C3H5NO2 (P-1) | r²SCAN+D3(BJ) | density 1.588 g cm⁻³ | average nearest-neighbor distance 1.126 Å | lattice parameter a 4.291 Å | lattice constant b 6.074 Å | lattice constant c 7.527 Å | avg. 1NN shell distance (O site) 1.344 Å
HfNbCoSi₂ (No. 12), (010) in-plane biaxial strain of +1.5% | r2SCAN | density of states N(E) averaged over approximately EF ± 0.2 eV 0.562 states/eV per atom | E_strain 6.439 meV/atom | mean in-plane normal stress in the tension-positive convention 4.368 GPa
ordered ReSSe₀.₅Te₀.₅ (No. 6) | r²SCAN+rVV10 | volume 20.5 A^3/atom
MnGe₄ (No. 69) | MVS | theoretical band-gap energy 0.00 eV
AgMnS2 (P63/mmc), on the lattice of AgNiS2 | PBEsol+DMFT | largest local d moment surviving at long times in the paramagnet 2.183 μ_B | max. d-shell μ_inst 2.612 μ_B
CuAlS₂ (No. 84) | r²SCAN+D3(BJ) | electron band mass 0.59 m_0 [experiment: CuAlS2 (I-42d): electron mass 0.12 m_e (single crystal, exciton reflectivity analysis)]
TiVFeCo (No. 216) | PBEsol | volume 12.1 A^3/atom
Sc7Ge2Te2 (Imm2), +1.5% uniaxial strain along [001] | r2SCAN | lattice parameter a 3.998 Å | lattice constant b 13.80 Å | lattice constant c 9.016 Å | density 4.773 g cm⁻³ | average nearest-neighbor distance 2.808 Å | shortest Te nearest-neighbour distance 2.861 Å
C₆H₄Br₂O₂S (No. 7), (001) in-plane biaxial strain of -1% | rVV10 | volume 13.1 A^3/atom
Cd₂OTe (No. 122), (100) biaxial strain, ε∥ = +1.5%, ε⊥ = 0 | r2SCAN | average nearest-neighbor distance 2.406 Å | shortest Cd nearest-neighbour distance 2.251 Å | maximum first-shell Cd–neighbour separation r_max 2.254 Å
Y₃FeMg₅ (No. 189), at the lattice parameters of Y₃FeIn₅ | PBEsol+DMFT | largest local d moment surviving at long times in the paramagnet 1.780 μ_B | max. d-shell μ_inst 2.220 μ_B | quasiparticle mass renormalization 2.204
Cs₂SeS₂ (No. 36), -1% uniaxial strain parallel to [001] | PBEsol | volume 33.1 A^3/atom
ZrTi3Se12 (Cm) | HSE06+D3 | theoretical band-gap energy 0.78 eV
ordered GaSc₀.₅Al₁.₅N₂P (No. 8), (001) biaxial strain, ε∥ = +2%, ε⊥ = 0 | HSE06 | theoretical smallest valence-to-conduction band gap at the same k-point 0.739 eV | E_strain 10.12 meV/atom | mean in-plane normal stress in the tension-positive convention 5.366 GPa
BeSn2ZnTe4 (C2/m), -3% biaxial strain in the (001) plane | MACE-MPA-0 (machine-learned potential) | volume 25.9 A^3/atom
In₂Cu₃SnSb₃ (No. 8), +3% uniaxial deformation along [010], cell otherwise fixed | PBEsol | applied uniaxial stress (σ > 0 for tension) 2.534 GPa
LiRhSi₂O₆ (No. 146) | CHGNet 0.3.0 (machine-learned potential) | bulk modulus K 187 GPa
HgCN₂ (No. 14), pressure: 2 GPa | r²SCAN+rVV10 | maximum first-shell Hg–neighbour separation r_max 2.118 Å | volumetric strain -4.303 %
C₄₈H₂₀I₄ (No. 2) | rVV10 | modulus of rigidity (Hill average) 4.74 GPa | E_Hill 12.62 GPa | ν (Hill average) 0.331
Si₂Te₅ (No. 12) | r2SCAN | density of states N(E) averaged over approximately EF ± 0.2 eV 0.222 states/eV per atom
SrRuSn3 (I4mm) | r2SCAN | density 6.973 g cm⁻³ | average nearest-neighbor distance 2.763 Å | lattice parameter a 4.839 Å | lattice constant c 11.08 Å | mean distance d_avg of the 5 nearest atoms from the Ru site 2.605 Å
GaPO₄ (No. 180) | PBEsol (remark: doubtful) | hole conductivity effective mass (directional harmonic mean) 3.361 m_0
BS (P-3m1) | PBEsol+D3 | bulk modulus K 63 GPa [experiment: BS (rhombohedral r-BS, R-3m): bulk modulus 42.2 GPa (powder, 300 K, synchrotron X-ray diffraction in diamond anvil cell)]
Ni₂CuSn (No. 123) | r2SCAN | density of states N(E) averaged over approximately EF ± 0.2 eV 0.514 states/eV per atom | Fermi velocity averaged over the Fermi surface 4.935 10⁵ m/s | structural energy difference relative to the Fm3̄m form 26.47 meV/atom
PCl₅ (No. 14) | HSE06+D3 | electron band mass 1.21 m_0
BaSrPt2Zn3 (Cm) | r2SCAN | density of states N(E) averaged over approximately EF ± 0.2 eV 0.405 states/eV per atom
Mn₂CoPb (No. 216) | r2SCAN | density 9.908 g cm⁻³ | average nearest-neighbor distance 2.735 Å | lattice parameter a 6.317 Å | mean distance d_avg of the 8 nearest atoms from the Pb site 2.735 Å
NbMoRu2Co2 (Cm), -1% biaxial strain in the (001) plane | SevenNet-l3i5 (machine-learned potential) | volume 13.6 A^3/atom
Co₂Ni (No. 12) | PBEsol | net magnetic moment μ 1.29 μB/atom
AuCl₃ (No. 14), pressure: 2 GPa | rev-vdW-DF2 | electron band mass 1.69 m_0
Zr₅Se₄ (No. 87) | PBEsol | density of states N(E) averaged over approximately EF ± 0.2 eV 0.644 states/eV per atom
Ba₃PbO₄ (No. 38) | Hartree-Fock | lowest photon energy hν with α ≥ 10 μm⁻¹ 9.571 eV | power reflection coefficient at 589 nm 7.427 % | 589 nm refractive index 1.749 | imaginary refractive index (589 nm) 0.000 | 193 nm refractive index 1.890 | imaginary refractive index (193 nm) 0.000